Simulation summary

Ca1 O4 S1 (F-43m), +1% uniaxial strain along [111]
functional: PBE
theoretical band-gap energy: 4.95 eV

In1 N5 Sc2 Y2 (R3m), -1.5% biaxial strain in the (11-20) plane
functional: PBE
average volume per atom: 12.8 Å^3/atom

tetragonal PbVO3, -0.8% biaxial strain in the (110) plane
functional: PBEsol
density of electronic states g(E) within roughly 0.2 eV on either side of the Fermi level: 0.445 states/eV per atom
degree of spin polarisation around E_F: 99.91 %
largest on-site spin moment: 0.960 Bohr magnetons
strain-induced change in total energy: 1.305 meV per atom
mean in-plane stress σ_∥ (positive = tensile): -1.299 GPa

SnSi4C5 (P3m1), +1.5% biaxial strain in the (0001) plane, other dimensions held
functional: vdW-DF-C09
hole effective mass (harmonic mean over directions): 0.572 m_e

Sn1 Te2, sheet
functional: r2SCAN
remark: doubtful
work function φ: 5.35 eV

Hf3Ti2N5 (R-3m), -0.8% biaxial strain in the (0001) plane
functional: RPBE
density of electronic states g(E) within roughly 0.2 eV on either side of the Fermi level: 0.393 states/eV per atom

Cs1 Sb2 Se6 (Fd-3m)
functional: LAK
remark: doubtful: it includes the strain energy of another functional's geometry
E_f: -0.15 eV atom⁻¹

ordered Cd0.625Hg0.375Te (Cm)
functional: Stillinger-Weber (force field)
K_0: 42 GPa

alpha-Ge3N4
functional: LDA
lowest zone-center optical phonon frequency (negative if imaginary): 113.2 1/cm
direction-averaged optical dielectric constant: 5.048

C2 Nb1 Si1 (P3m1)
functional: PBEsol
density of electronic states g(E) within roughly 0.2 eV on either side of the Fermi level: 0.226 states/eV per atom

C4 Si3 Ta1 (Pm), at 3 GPa
functional: PBEsol
average volume per atom: 11.6 Å^3/atom

Hf1 O4 S1, sheet
functional: revPBE
ionisation energy: 4.81 eV

CsLaSn2O6 (I-42m)
functional: PBE
average volume per atom: 14.8 Å^3/atom

ordered WSe0.75Te1.25 (P3m1)
functional: HSE06@PBE
theoretical band-gap energy: 0.69 eV

4H-SnSe2
functional: PBE+D3(BJ)
average volume per atom: 25.5 Å^3/atom
observed: SnSe2 (P-3m1): volume = 25.73 Å³/atom (diffraction)

Mn2SeTe (P2/m), -1.5% uniaxial strain along [001]
functional: r2SCAN
longest center-to-vertex distance in the Se coordination polyhedron: 2.834 angstrom
⟨ε_⊥⟩: 0.347 %

Bi2 O3 (R-3c), on the lattice of Tl2O3
functional: PBE
mean nearest-neighbour distance: 2.310 angstrom
mean distance between the bismuth site and the 6 closest atoms: 2.321 angstrom

InGaAl2O6 (R3), -3.6% biaxial strain in the (10-10) plane
functional: PBE
remark: doubtful
hole effective mass (harmonic mean over directions): 1.565 m_e

WMoO6 (Amm2), +2.25% shear strain between [010] and [001]
functional: vdW-DF-C09
remark: doubtful
conduction-band effective mass: 0.36 m_e

Al1 N2 Y1 (P4/mmm)
functional: PBEsol
E_f: -1.17 eV atom⁻¹

thortveitite-type Y2Si2O7, +1.6% biaxial strain in the (100) plane
functional: MACE-MPA-0+D3(BJ) (machine-learned potential)
average volume per atom: 13.5 Å^3/atom
observed: unstrained Y2Si2O7 (C2/m): volume = 12.92 Å³/atom (280 K, diffraction)

A15 V3Si (Pm-3n), +0.5% biaxial strain in the (111) plane
functional: r2SCAN
remark: without LO-TO splitting
maximum zone-center phonon frequency (no LO-TO splitting): 351 1/cm

corundum-type Lu2S3, +2% uniaxial strain along [11-20]
functional: PBEsol
average volume per atom: 23.2 Å^3/atom

F1 N1 Zr1 (F-43m), +1% uniaxial strain along [001]
functional: HSE06@PBE
theoretical smallest direct gap: 5.427 eV

O6 Sn1 Sr2 Zr1 (C2/m), +1.5% biaxial strain in the (001) plane, other dimensions held
functional: HSE06@PBE
theoretical band-gap energy: 5.29 eV

Ge1 Ni1 Pd1 (P63/mmc)
functional: rev-vdW-DF2
density of electronic states g(E) within roughly 0.2 eV on either side of the Fermi level: 0.600 states/eV per atom

SiSn (Pm-3m)
functional: vdW-DF-cx
average volume per atom: 20.8 Å^3/atom

Al6 Bi1 Sb5 (P-4m2)
functional: PET-OMAD-S (machine-learned potential)
average volume per atom: 29.6 Å^3/atom

GaS (R3m), +2.4% uniaxial strain along [0001]
functional: PBE0@PBE
theoretical band-gap energy: 3.09 eV
observed: GaS (3-layer polytype, R3m): band gap = 2.53 eV (nanostructure, optical)

Cl2 Cs1 I1 (R-3m), +1.5% shear strain between [0001] and [1-100]
functional: GW (G0W0@PBE)
theoretical smallest direct gap: 4.765 eV

ordered In0.75Ga0.25Te (P3m1)
functional: PBE0@PBE
theoretical smallest direct gap: 1.379 eV

Ag1 Cd1 Cu1 (Imma)
functional: PET-MAD-S 1.6 (machine-learned potential)
lowest zone-center optical phonon frequency (negative if imaginary): -39.37 1/cm